Computed values

Q: What does DFT-HSE06 give for As8CsIn9Te2 (I-4m2)?
A: The computed band gap E_g is 0.48 eV.

Q: What does DFT-r2SCAN give for the Ca11Ga2Mg21Na2O36 (10-11) surface (P3m1)?
A: The surface energy per unit area is 1.91 J/m².

As measured, GeS (Pnma) has a smallest direct gap of 1.6 eV (single crystal, room-temperature absorption) and a band gap of 1.8 eV (orthorhombic).
Q: What does DFT-HSE06 give for orthorhombic GeS?
A: The computed min. direct gap is 1.67 eV and the computed band gap with SOC is 1.33 eV.

Task: estimate the DFT-r2SCAN result for Cu3In2Pd (P-3m1).
Answer: mass density 9.61 g/cc, signed distance to the hull of all other phases (positive above) 100 meV/atom, cohesive energy per atom 3.57 eV/atom and DOS at the Fermi level 0.24 per eV per atom

Task: estimate the r2SCAN+rVV10 result for Mg4SSe3 (Cmmm).
Answer: mass density 3.90 g/cc, signed distance to the hull of all other phases (positive above) 12 meV/atom and cohesive energy per atom 3.82 eV/atom

Q: What does DFT-r2SCAN give for the (331) surface of CoNi7 (Fm-3m)?
A: The surface energy per unit area is 2.47 J/m².

Task: estimate the DFT-r2SCAN result for CaLa8Ru27Si17C (Cm).
Answer: magnetic moment 0.00 μB/atom

Q: What does DFT-r2SCAN give for Zr4SnB2N2 (P3m1)?
A: The mass density is 7.16 g/cc, the signed distance to the hull of all other phases (positive above) is 17 meV/atom, the cohesive energy per atom is 6.65 eV/atom and the DOS at the Fermi level is 0.14 per eV per atom.

Task: estimate the DFT-r2SCAN result for As2CdMgSeSr2 (P2/m).
Answer: shear elastic modulus 34 GPa and Young's modulus (Y) 84 GPa

Task: estimate the r2SCAN+rVV10 result for Cs2NaAsO3 (P213).
Answer: bulk modulus B 24 GPa

Q: What does DFT-r2SCAN give for CoAl2 (Fm-3m)?
A: The Fermi velocity (RMS average) is 6.16 10⁵ m/s, the plasma frequency ω_p along a is 6.55 eV, the unscreened plasma frequency along b is 6.55 eV and the intraband plasma frequency for c-axis polarisation is 6.55 eV.

Task: estimate the r2SCAN+rVV10 result for As2GaNaSr4Te3 (P2_1/c).
Answer: magnetic moment 0.00 μB/atom

Task: estimate the DFT-r2SCAN result for Al2Ga4MnTa (P4/mmm).
Answer: magnetic moment 0.00 μB/atom

Q: What does DFT-r2SCAN give for IrMg35 (P-6m2)?
A: The computed band gap E_g is 0.00 eV.

Task: estimate the DFT-r2SCAN result for Hf6Ti6CuC4N6 (Pm).
Answer: magnetic moment 0.00 μB/atom

Q: What does DFT-r2SCAN give for F48InSn7Ti8 (P4/mmm)?
A: The mass density is 3.02 g/cc, the signed distance to the hull of all other phases (positive above) is 51 meV/atom and the cohesive energy per atom is 4.80 eV/atom.